Computed values

With r²SCAN, we obtain for intermetallic Ba2SrMg (P4/mmm) (with the lattice vectors of Ba2SrZn) (remark: doubtful) a mean Fermi velocity of 2.486 10⁵ m/s.
With vdW-DF2, we obtain for PtAg3 (Pm-3m) (at 2 GPa) a mean Fermi velocity of 8.930 10⁵ m/s.
With r²SCAN-L, we obtain for ZrInSi2 (P4/mmm) (on the lattice of ZrInAl2) (remark: doubtful) a mean Fermi velocity of 6.443 10⁵ m/s.
With LAK, we obtain for intermetallic NbW3 (Immm) (remark: doubtful) a mean Fermi velocity of 7.692 10⁵ m/s.
Calculations on omega-phase Ti (uniaxial ε_[1-100] = +2.4%, ε_⊥ = 0) with SG4 yield a mean Fermi velocity of 2.101 10⁵ m/s, an energy relative to the unstrained cell of 4.719 meV/atom and a uniaxial stress, positive in tension of 4.709 GPa.
With DFT-LDA, we obtain for V (Im-3m) (+0.75% uniaxial strain along [111]) a mean Fermi velocity of 3.947 10⁵ m/s, a Drude plasma energy (mean over directions) of 8.285 eV, a Drude plasma energy (in the basal plane) of 8.278 eV, a Drude plasma energy (along c) of 8.299 eV, a resistivity times mean free path, ρλ (mean over directions) of 3.410 10⁻¹⁶ Ω m² and a resistivity times mean free path, ρλ (in the basal plane) of 3.422 10⁻¹⁶ Ω m². Measurements on unstrained V (Im-3m) find a plasma energy of 4.9 eV (295 K, Drude fit), a plasma energy of 5.2 eV and a plasma energy of 5.29 eV (from infrared Drude fit, optical).
With GGA-PBEsol, we obtain for intermetallic TiAu2Al (Fm-3m) (with the lattice vectors of TiAu2In) a mean Fermi velocity of 3.934 10⁵ m/s.